First-principles data

[AM05] CaC2-type LuC2 [I4/mmm]: volume = 12.4 Å³/atom
[MS2] orthorhombic terbium manganite: volume = 11.2 Å³/atom [measured: volume 11.43 Å³/atom (diffraction)]
[r²SCAN] B2 ruthenium aluminide [Pm-3m]: volume = 13.3 Å³/atom [measured: volume 13.39 Å³/atom (diffraction)]
[GGA-PBEsol] K4Nb6O17 [Pna21]: volume = 15.5 Å³/atom [measured: volume 15.55 Å³/atom (diffraction)]
[GGA-PBE] rutile NiF2 [P42/mnm]: volume = 11.5 Å³/atom [measured: volume 11.11 Å³/atom (diffraction)]
[vdW-DF2] Mg3Al2Si3O12 [Ia-3d]: volume = 9.9 Å³/atom [measured: volume 9.40 Å³/atom (298 K, diffraction)]
[LAK] β-germanium(IV) nitride: volume = 12.7 Å³/atom
[r2SCAN+rVV10] Ba2BiInSe5 [Cmc21]: volume = 30.4 Å³/atom [measured: volume 30.29 Å³/atom (293 K, diffraction)]
[r2SCAN+D3] calcium ferrite-type strontium indate: volume = 13.2 Å³/atom [measured: volume 13.10 Å³/atom (diffraction)]
[HSEsol] Gd3Ga5O12 garnet: volume = 11.6 Å³/atom [measured: volume 11.87 Å³/atom (diffraction)]
[AFQMC] NaCl-type calcium selenide, at the r2SCAN+rVV10 geometry (remark: in a supercell of 8 atoms, carried to the infinite crystal by the RPA): volume = 26.0 Å³/atom
[PBE+U] manganese metagermanate (MnGeO3) [Pbca]: volume = 12.9 Å³/atom [measured: volume 12.07 Å³/atom (diffraction)]
[AM05] Bi2Ge3O9 [P63/m]: volume = 15.3 Å³/atom [measured: volume 14.86 Å³/atom (diffraction)]
[r²SCAN] Cd4As2I3 [Pa-3]: volume = 31.5 Å³/atom [measured: volume 30.46 Å³/atom (diffraction)]
[rev-vdW-DF2] orthorhombic germanium monoselenide: volume = 23.4 Å³/atom [measured: volume 22.91 Å³/atom (diffraction)]
[vdW-DF2] spinel tin(IV) nitride: volume = 14.6 Å³/atom
[optB86b-vdW] AgBiP2S6 [P-1]: volume = 21.9 Å³/atom [measured: volume 21.67 Å³/atom (293 K, diffraction)]
[r²SCAN] C40 vanadium disilicide: volume = 12.5 Å³/atom [measured: volume 12.82 Å³/atom (diffraction)]
[BLYP] NaSc(SeO3)2 [Pnma]: volume = 15.7 Å³/atom [measured: volume 14.24 Å³/atom (298 K, diffraction)]
[B3LYP] antifluorite magnesium plumbide: volume = 27.2 Å³/atom [measured: volume 26.62 Å³/atom (diffraction)]
[vdW-DF3-opt2] TiBr4 [Pa-3]: volume = 33.5 Å³/atom [measured: volume 35.67 Å³/atom (diffraction)]
[r2SCANh] BaCu2GeS4 [P3121]: volume = 21.6 Å³/atom [measured: BaCu2GeS4 (P31): volume 21.65 Å³/atom (diffraction)]
[vdW-DF2] C15 LuIr2: volume = 19.1 Å³/atom [measured: volume 17.25 Å³/atom (diffraction)]
[PBE0] Heusler Ni2NbGa: volume = 13.0 Å³/atom